Calculated properties

Calculations on orthorhombic LiAuClI (Pmm2) with PBE0 yield a theoretical VBM–CBM gap of 3.04 eV.
With DFT-r2SCAN, we obtain for rhombohedral Zr2OsCo3 (R-3m) a theoretical VBM–CBM gap of 0.00 eV.
Calculations on tetragonal ordered Hf0.5Zr0.5O2 (P-4m2) with DFT-r2SCAN yield a theoretical VBM–CBM gap of 4.84 eV.
With HSE06@PBE, we obtain for Hf4SO7 (P1) (+2% uniaxial strain along [010], other dimensions held) a theoretical VBM–CBM gap of 4.74 eV.
With GW (G0W0@PBE), we obtain for aluminum antimonide (AlSb) a theoretical VBM–CBM gap of 1.70 eV. As measured, it has a band gap of 1.6 eV (sphalerite, 298 K).
With HSE06@PBE, we obtain for w-boron nitride (P63mc) a theoretical VBM–CBM gap of 6.54 eV. In experiments on BN (hexagonal, P63/mmc), the band gap is 6.4 eV (approximate).
With DFT-PBEsol, we obtain for zinc-blende SiGe (F-43m) (-1.5% biaxial strain in the (001) plane) a theoretical VBM–CBM gap of 0.29 eV. In experiments on Si0.5Ge0.5 (alloy, amorphous), the optical gap is 1.45 eV (film, hydrogenated a-Si,Ge:H, about 50 at.% Ge, glow discharge, Tauc plot).
Calculations on tetragonal ordered Hf0.75Zr0.25S2 (P-4m2) with DFT-PBE yield a theoretical VBM–CBM gap of 0.75 eV.
Calculations on Pb3Zr2Te7 (I4/mmm) with DFT-r2SCAN yield a theoretical VBM–CBM gap of 0.00 eV.
With DFT (LDA), we obtain for trigonal VNbCN (P3m1) (+3% (0001) biaxial strain) a theoretical VBM–CBM gap of 0.00 eV.
With GW (G0W0@PBE), we obtain for zinc telluride (ZnTe) (under biaxial strain of +1% in the (001) plane, other dimensions fixed) a theoretical VBM–CBM gap of 1.81 eV. In the lab, unstrained ZnTe (cubic, F-43m) shows a band gap of 2.26 eV (300 K).
Calculations on CdZn3S4 (P3m1) (+2% biaxial strain in the (0001) plane, other dimensions held) with TPSS yield a theoretical VBM–CBM gap of 1.78 eV. As measured, Cd0.25Zn0.75S (alloy, P63mc) has a band gap of 3.2 eV (film, optical absorption).